With BEEF-vdW, we obtain for wolframite-type iron tungstate a DOS within ~0.4 eV of E_F of 0.455 states/eV per atom, a spin polarization near E_F of -99.92 % and a max. atomic spin moment m_s of 3.585 μ_B. Measurements on FeWO4 (P2/c) find an ordered moment of 4.75 μB (for Fe, at 30 K, by neutron diffraction, on a powder).
Calculations on Cu₂AgSrSb₂ [P3̄m1, #164] with r2SCAN+D3(BJ)+SOC yield a DOS within ~0.4 eV of E_F of 0.390 states/eV per atom.
With r2SCAN+SOC, we obtain for a Sn dopant on a Si site (Sn(Si)) in PdScSi [Pnma, #62] (substitution level 1/8) a DOS within ~0.4 eV of E_F of 0.471 states/eV per atom.
With DFT-PBEsol, we obtain for a neutral Ge-on-As antisite in Sc10Ge3As3 [P-62m] (32-atom cell) a DOS within ~0.4 eV of E_F of 0.737 states/eV per atom.
Calculations on a vanadium dopant on a Co site in dicobalt boride [I4/mcm, #140] (25% V-doped) with DFT-r2SCAN yield a DOS within ~0.4 eV of E_F of 0.540 states/eV per atom, a spin polarization near E_F of 19.57 %, a net spin magnetization integrated over the cell of 3.872 μ_B and a max. atomic spin moment m_s of 1.425 μ_B.
With DFT-HSE06, we obtain for a neutral native Pd interstitial (Pdᵢ) in AlZn₂Pd₃Zr₃ [Amm2, #38] (calculated in a cell of 27 atoms) a DOS within ~0.4 eV of E_F of 0.457 states/eV per atom.
With DFT-PBEsol, we obtain for Ni₆PdPt₂ [P4₂/mnm, #136] a DOS within ~0.4 eV of E_F of 1.457 states/eV per atom, a spin polarization near E_F of -53.77 %, a Hill shear modulus of 95.85 GPa, an E_VRH of 253.1 GPa, a single-crystal elastic constant C11 of 390.9 GPa and a single-crystal elastic constant C12 of 120.0 GPa.
Calculations on a Pt dopant on an Ir site (Pt(Ir)) (site 1 of 4) in Ir₉HfSc₂ [P4/mmm, #123] (substitution level 1/18) with r2SCAN+rVV10 yield a DOS within ~0.4 eV of E_F of 0.820 states/eV per atom.
With HSE06+D3(BJ), we obtain for a neutral Se-site vacancy (V(Se)) (site 2 of 5) in Sn₃Ta₂Se₁₀ [P1̄, #2] (calculated in a cell of 30 atoms) (remark: doubtful: the average over energy may be far from the value at the Fermi level itself, and can even change the other way) a DOS within ~0.4 eV of E_F of 0.116 states/eV per atom.
With DFT-r2SCAN, we obtain for a neutral Ta-site vacancy (V(Ta)) (next to 4 Nb and 4 Ta) in Nb₃Ta₄ [R3̄m, #166] (calculated in a cell of 28 atoms) a DOS within ~0.4 eV of E_F of 1.192 states/eV per atom.
With DFT-PBEsol, we obtain for Al₃Cu₆Co [P3m1, #156] a DOS within ~0.4 eV of E_F of 0.448 states/eV per atom, a spin polarization near E_F of -23.91 % and a max. atomic spin moment m_s of 1.014 μ_B.
Calculations on a substitutional Fe impurity (Fe(Mn)) in manganese [Fm3̄m, #225] (substitution level 1/27) with DFT-HSE06 (remark: doubtful: the cell isn't fully relaxed) yield a DOS within ~0.4 eV of E_F of 0.704 states/eV per atom.